formula  space group  system  theory  remark  result  expt.
orthorhombic Cd5ZnSTe5  Pmm2, No. 25  -  Stillinger-Weber (force field)  -  shear modulus (Hill average) 21.93 GPa; Young's modulus (Hill average) 56.90 GPa; Poisson's ratio (Hill average) 0.298; longitudinal speed of sound in a polycrystal 3.646 km/s; transverse speed of sound in a polycrystal 1.957 km/s; elastic Debye temperature 206.3 K  -
CdSc2SnO6  R3  on the lattice of MgSc2SnO6  SevenNet-l3i5 (machine-learned potential)  -  shear modulus (Hill average) 61.28 GPa; Young's modulus (Hill average) 167.6 GPa; elastic constant C11 320.2 GPa; elastic constant C12 203.2 GPa; elastic constant C13 158.9 GPa; elastic constant C33 246.3 GPa  -
Mo2CrN  P63/mmc  -  SevenNet-0 (machine-learned potential)  -  shear modulus (Hill average) 27.15 GPa; Young's modulus (Hill average) 78.81 GPa; elastic constant C11 341.6 GPa; elastic constant C12 290.8 GPa; elastic constant C13 164.8 GPa; elastic constant C33 501.5 GPa  -
tetragonal Ru4CuGa5  P4/mmm, No. 123  -  PET-MAD-S 1.6 (machine-learned potential)  -  shear modulus (Hill average) 76.05 GPa; Young's modulus (Hill average) 198.2 GPa; elastic constant C11 260.1 GPa; elastic constant C12 124.0 GPa; elastic constant C13 115.2 GPa; elastic constant C33 277.7 GPa  -
Ta6FeSb2  P-62m  -  MACE-MPA-0 (machine-learned potential)  -  shear modulus (Hill average) 68.60 GPa; Young's modulus (Hill average) 185.8 GPa; elastic constant C11 294.6 GPa; elastic constant C12 184.3 GPa; elastic constant C13 169.2 GPa; elastic constant C33 275.4 GPa  -
monoclinic CoPdPt6Ni6  Cm, No. 8  -  MACE-MPA-0 (machine-learned potential)  -  shear modulus (Hill average) 80.61 GPa; Young's modulus (Hill average) 215.6 GPa; Poisson's ratio (Hill average) 0.337; longitudinal speed of sound in a polycrystal 4.727 km/s; transverse speed of sound in a polycrystal 2.341 km/s; elastic Debye temperature 327.6 K  -
rhombohedral W2NiAl3  R-3m, No. 166  -  SevenNet-0 (machine-learned potential)  -  shear modulus (Hill average) 75.26 GPa; Young's modulus (Hill average) 199.8 GPa; elastic constant C11 311.8 GPa; elastic constant C12 162.7 GPa; elastic constant C13 126.1 GPa; elastic constant C33 290.1 GPa  -
tetragonal TiAg  P4/mmm, No. 123  -  EAM (force field)  -  shear modulus (Hill average) 29.47 GPa; Young's modulus (Hill average) 81.37 GPa; elastic constant C11 189.2 GPa; elastic constant C12 66.05 GPa; elastic constant C13 96.34 GPa; elastic constant C33 131.2 GPa  -
trigonal RuNi6Ag3  P3m1, No. 156  -  MACE-MPA-0 (machine-learned potential)  -  shear modulus (Hill average) 53.79 GPa; Young's modulus (Hill average) 144.2 GPa; elastic constant C11 260.5 GPa; elastic constant C12 132.7 GPa; elastic constant C13 84.73 GPa; elastic constant C33 238.0 GPa  -
NaCl-type lithium hydride  -  -  AM05  -  shear modulus (Hill average) 45.53 GPa; Young's modulus (Hill average) 96.50 GPa; elastic constant C11 88.58 GPa; elastic constant C12 10.50 GPa; elastic constant C44 50.46 GPa  shear modulus = 35.6 GPa (polycrystal, 298 K, 7Li isotope, ultrasound), Young's modulus = 77.6 GPa (powder, ultrasonic pulse-echo), C11 = 66.8 GPa (single crystal, 298 K, 7Li isotope, adiabatic), C12 = 15 GPa (single crystal, ultrasonic), C44 = 42.4 GPa (single crystal, ultrasonic sound velocity)
monoclinic AuRhS2  P2/c, No. 13  -  optB88-vdW  -  shear modulus (Hill average) 32.52 GPa; Young's modulus (Hill average) 88.56 GPa; Poisson's ratio (Hill average) 0.361; longitudinal speed of sound in a polycrystal 4.353 km/s; transverse speed of sound in a polycrystal 2.027 km/s  -
orthorhombic ScAgHfS4  Imma, No. 74  -  PET-MAD-S 1.6 (machine-learned potential)  -  shear modulus (Hill average) 24.83 GPa; Young's modulus (Hill average) 66.91 GPa; Poisson's ratio (Hill average) 0.348; longitudinal speed of sound in a polycrystal 4.615 km/s; transverse speed of sound in a polycrystal 2.231 km/s; elastic Debye temperature 267.0 K  -
Fe3Al4  I4/mmm  -  SevenNet-l3i5 (machine-learned potential)  doubtful: the cell is unstable against strain in DFT  shear modulus (Hill average) 41.64 GPa; Young's modulus (Hill average) 113.1 GPa; elastic constant C11 162.4 GPa; elastic constant C12 120.8 GPa; elastic constant C13 109.0 GPa; elastic constant C33 196.4 GPa  -
trigonal Co2PtNi3  P3m1, No. 156  -  MACE-MPA-0 (machine-learned potential)  -  shear modulus (Hill average) 96.30 GPa; Young's modulus (Hill average) 249.9 GPa; elastic constant C11 370.2 GPa; elastic constant C12 147.5 GPa; elastic constant C13 116.3 GPa; elastic constant C33 353.3 GPa  -
TiAg8  I4/mmm  -  SevenNet-0 (machine-learned potential)  -  shear modulus (Hill average) 19.06 GPa; Young's modulus (Hill average) 53.57 GPa; elastic constant C11 121.8 GPa; elastic constant C12 76.09 GPa; elastic constant C13 87.14 GPa; elastic constant C33 104.2 GPa  -
orthorhombic CoNiAs  Pnma, No. 62  -  MACE-MPA-0 (machine-learned potential)  -  shear modulus (Hill average) 34.80 GPa; Young's modulus (Hill average) 98.12 GPa; energy relative to the P-62m structure -41.06 meV/atom; Poisson's ratio (Hill average) 0.410; longitudinal speed of sound in a polycrystal 5.133 km/s; transverse speed of sound in a polycrystal 2.007 km/s  -
tetragonal Cd2LaInSi  I4mm, No. 107  -  PET-MAD-S 1.6 (machine-learned potential)  -  shear modulus (Hill average) 28.06 GPa; Young's modulus (Hill average) 74.14 GPa; elastic constant C11 110.1 GPa; elastic constant C12 51.63 GPa; elastic constant C13 49.19 GPa; elastic constant C33 101.5 GPa  -
tetragonal PtAu4Ag4  I4/mmm, No. 139  -  PET-MAD-S 1.6 (machine-learned potential)  -  shear modulus (Hill average) 27.95 GPa; Young's modulus (Hill average) 77.70 GPa; elastic constant C11 167.2 GPa; elastic constant C12 81.02 GPa; elastic constant C13 103.5 GPa; elastic constant C33 148.0 GPa  -
CaWO4  I41/a  -  r2SCAN  -  shear modulus (Hill average) 37.99 GPa; Young's modulus (Hill average) 99.20 GPa; elastic constant C11 152.5 GPa; elastic constant C12 68.31 GPa; elastic constant C13 48.06 GPa  shear modulus = 37 GPa, Young's modulus = 96 GPa, C11 = 143 GPa (single crystal, 293 K), C12 = 65.2 GPa (1.5 K, ultrasound velocities), C13 = 58.9 GPa (4.2 K, ultrasound velocities)
trigonal Ba3SrZn3Cl14  P31m, No. 157  -  SevenNet-l3i5 (machine-learned potential)  -  shear modulus (Hill average) 10.87 GPa; Young's modulus (Hill average) 29.18 GPa; elastic constant C11 40.64 GPa; elastic constant C12 25.19 GPa; elastic constant C13 25.01 GPa; elastic constant C33 45.28 GPa  -
cubic Cs2ThI6  Fm-3m, No. 225  -  PET-OMat-S (machine-learned potential)  -  shear modulus (Hill average) 3.26 GPa; Young's modulus (Hill average) 8.48 GPa; elastic constant C11 10.20 GPa; elastic constant C12 5.41 GPa; elastic constant C44 4.02 GPa; Poisson's ratio (Hill average) 0.298  -
monoclinic ZnBe2S3  Cc, No. 9  -  PET-MAD-S 1.6 (machine-learned potential)  -  shear modulus (Hill average) 53.43 GPa; Young's modulus (Hill average) 132.7 GPa; Poisson's ratio (Hill average) 0.242; longitudinal speed of sound in a polycrystal 7.108 km/s; transverse speed of sound in a polycrystal 4.149 km/s; elastic Debye temperature 543.5 K  -
rhombohedral MgSc2HfO6  R3, No. 146  -  MACE-MPA-0 (machine-learned potential)  -  shear modulus (Hill average) 78.32 GPa; Young's modulus (Hill average) 200.8 GPa; elastic constant C11 280.5 GPa; elastic constant C12 124.0 GPa; elastic constant C13 90.11 GPa; elastic constant C33 227.5 GPa  -
TiV2N  P4/nmm  on the lattice of ZrV2N  PET-OMat-S (machine-learned potential)  -  shear modulus (Hill average) 57.72 GPa; Young's modulus (Hill average) 151.6 GPa; elastic constant C11 216.8 GPa; elastic constant C12 65.12 GPa; elastic constant C13 103.2 GPa; elastic constant C33 254.9 GPa  -
cubic MnRhCoAl  P-43m, No. 215  -  MACE-MPA-0 (machine-learned potential)  -  shear modulus (Hill average) 90.74 GPa; Young's modulus (Hill average) 234.1 GPa; highest zone-centre vibration of the computed cell 348.9 cm⁻¹; energy relative to the F-43m order 31.41 meV/atom; Poisson's ratio (Hill average) 0.290; longitudinal speed of sound in a polycrystal 6.255 km/s  -
monoclinic VZnCd2Pb3  C2/m, No. 12  -  SevenNet-l3i5 (machine-learned potential)  not the ground state  shear modulus (Hill average) 9.55 GPa; Young's modulus (Hill average) 26.40 GPa; Poisson's ratio (Hill average) 0.382; longitudinal speed of sound in a polycrystal 2.404 km/s; transverse speed of sound in a polycrystal 1.051 km/s; elastic Debye temperature 118.6 K  -
BaSrRhPb  R3m  -  PET-OMat-S (machine-learned potential)  -  shear modulus (Hill average) 6.46 GPa; Young's modulus (Hill average) 17.72 GPa; elastic constant C11 40.61 GPa; elastic constant C12 37.83 GPa; elastic constant C13 6.00 GPa; elastic constant C33 36.93 GPa  -
monoclinic Cd5ZnS5Se  Cm, No. 8  -  Stillinger-Weber (force field)  -  shear modulus (Hill average) 39.07 GPa; Young's modulus (Hill average) 97.14 GPa; Poisson's ratio (Hill average) 0.243; longitudinal speed of sound in a polycrystal 4.843 km/s; transverse speed of sound in a polycrystal 2.821 km/s; elastic Debye temperature 321.1 K  -
trigonal YbAg2P2  P-3m1, No. 164  -  MACE-MPA-0 (machine-learned potential)  -  shear modulus (Hill average) 26.85 GPa; Young's modulus (Hill average) 71.43 GPa; elastic constant C11 105.2 GPa; elastic constant C12 55.90 GPa; elastic constant C13 48.55 GPa; elastic constant C33 115.0 GPa  -
tetragonal Cu2ScAlSe4  I-42m, No. 121  -  SevenNet-0 (machine-learned potential)  -  shear modulus (Hill average) 14.57 GPa; Young's modulus (Hill average) 40.32 GPa; elastic constant C11 68.21 GPa; elastic constant C12 56.70 GPa; elastic constant C13 50.23 GPa; elastic constant C33 70.71 GPa  -
rhombohedral yttrium monoaluminate  R-3c, No. 167  -  r2SCAN  -  shear modulus (Hill average) 125.8 GPa; Young's modulus (Hill average) 315.3 GPa; Poisson's ratio (Hill average) 0.253; longitudinal speed of sound in a polycrystal 8.399 km/s; transverse speed of sound in a polycrystal 4.829 km/s; elastic Debye temperature 738.9 K  YAlO3 (perovskite structure, Pnma): longitudinal speed of sound = 8.12 km/s (polycrystal), transverse speed of sound = 4.57 km/s (polycrystal)
monoclinic ordered Hf2.5Zr0.5C  C2, No. 5  -  SevenNet-0 (machine-learned potential)  -  shear modulus (Hill average) 28.84 GPa; Young's modulus (Hill average) 77.13 GPa; Poisson's ratio (Hill average) 0.337; longitudinal speed of sound in a polycrystal 3.258 km/s; transverse speed of sound in a polycrystal 1.615 km/s; elastic Debye temperature 202.5 K  -